Q: What does optB86b-vdW give for Ti4ZnSnN2 (space group P-6m2) (-0.5% biaxial strain in the (0001) plane)?
A: The density of states N(E) averaged over approximately EF ± 0.2 eV is 0.580 states/eV per atom, the energy relative to the unstrained structure is 0.733 meV per atom and the ⟨σ∥⟩ (tension positive) is -1.372 GPa.

Q: What does r2SCAN meta-GGA give for cubic sodium niobate?
A: The mean atomic volume is 12.3 A^3/atom.
Measurements on it find a volume of 12.24 Å³/atom (diffraction).

Task: estimate the GGA-PBEsol result for InGaAl2N4 (space group P-42m) (+6.75% shear strain between [110] and [001]).
Answer: energy relative to the unstrained structure 22.18 meV per atom and τ 8.909 GPa

Task: estimate the GGA-PBEsol result for PbFeZr2O6 (space group P4/mmm).
Answer: mean atomic volume 13.8 A^3/atom

Q: What does HSE06 hybrid DFT give for a 2D sheet of W2MoS6?
A: The calculated lowest direct band-gap energy E_dir is 2.476 eV.

Q: What does GGA-PBEsol give for monoclinic MnNiB2P2 (space group Pm) (-1.2% biaxial strain in the (010) plane)?
A: The mean atomic volume is 10.4 A^3/atom.

Q: What does HSE06@PBE give for InGaN2 (space group Cm)?
A: The calculated electronic band gap is 1.50 eV.
In the lab, In0.5Ga0.5N (alloy, wurtzite, P63mc) shows a band gap of 1.75 eV (film, 295 K, optical absorption).

Task: estimate the SevenNet-0 (machine-learned potential) result for cubic Ba4Sb3 (space group I-43d).
Answer: Voigt–Reuss–Hill shear modulus 9.91 GPa, isotropic Young's modulus in the Voigt–Reuss–Hill (VRH) scheme 26.07 GPa, elastic stiffness c11 41.93 GPa, elastic stiffness c12 14.42 GPa and elastic stiffness c44 7.93 GPa